DFT results

Cd$_2$ZnI$_6$ (space group No. 6), spin polarisation off
functional: r²SCAN+rVV10
calculated VBM–CBM gap: 1.46 eV

LiV2Cl5 (space group C2221)
functional: r²SCAN+U+rVV10
calculated VBM–CBM gap: 2.82 eV

MgCd$_2$WO$_6$ (space group No. 146)
functional: HSEsol
calculated VBM–CBM gap: 4.06 eV

LaReN$_3$ (space group No. 221)
functional: DFT (PBE)
calculated VBM–CBM gap: 0.00 eV

rock-salt barium sulfide
functional: DFT (PBE)
calculated VBM–CBM gap: 2.23 eV
experimental value: band gap 3.81 eV (an indirect gap, at an unstated temperature)

Cu$_2$NiO$_4$ (space group No. 15)
functional: r²SCAN+U
calculated VBM–CBM gap: 0.58 eV

Na$_3$La$_2$(BO$_3$)$_3$ (space group No. 38)
functional: HSE06 hybrid DFT
calculated VBM–CBM gap: 5.49 eV

U$_{11}$N$_9$ (space group No. 12)
functional: r2SCAN meta-GGA
calculated VBM–CBM gap: 0.00 eV

ordered K$_{0.2}$Na$_{0.8}$ (space group No. 139)
functional: DFT (PBE)
calculated VBM–CBM gap: 0.00 eV

rhombohedral barium bismuthate
functional: HSE06 hybrid DFT
calculated VBM–CBM gap: 0.76 eV

LiAlSi$_4$O$_{10}$ (space group No. 3)
functional: an optimally tuned hybrid
calculated VBM–CBM gap: 9.78 eV

GaAlS$_3$ (space group No. 9)
functional: r²SCANh
calculated VBM–CBM gap: 3.43 eV

W$_2$Ni$_3$Be (space group No. 194)
functional: DFT (PBE)
calculated VBM–CBM gap: 0.00 eV

Na$_2$TlAu$_3$Te$_3$ (space group No. 167), spin polarisation off
functional: r²SCAN+rVV10
calculated VBM–CBM gap: 0.00 eV

ScRhB (space group No. 189)
functional: DFT (PBE)
calculated VBM–CBM gap: 0.00 eV

TlBeBr$_4$ (space group No. 147)
functional: r²SCAN+rVV10
calculated VBM–CBM gap: 1.05 eV

calcium hydroxide (Ca(OH)$_2$) (space group No. 43)
functional: HSE06 hybrid DFT
calculated VBM–CBM gap: 6.53 eV

CdSc2HfO6 (space group R3)
functional: HSE06 hybrid DFT
calculated VBM–CBM gap: 5.22 eV

KLiMnTe$_2$ (space group No. 119)
functional: r²SCAN+rVV10
calculated VBM–CBM gap: 1.97 eV

Y2Ni2In (space group Immm)
functional: r2SCAN meta-GGA
calculated VBM–CBM gap: 0.00 eV

Ba$_2$SrWO$_6$ (space group No. 12)
functional: HSE06 hybrid DFT
calculated VBM–CBM gap: 4.32 eV

ferruccite (NaBF4) (space group Cmcm)
functional: DD-r²SCANH
calculated VBM–CBM gap: 15.49 eV

ordered NI$_{0.5}$Br$_{0.5}$O$_3$ (space group No. 1)
functional: DD-r²SCANH with spin-orbit coupling
calculated VBM–CBM gap: 4.17 eV

Ca(BF4)2 (space group P21)
functional: DD-r²SCANH
calculated VBM–CBM gap: 15.48 eV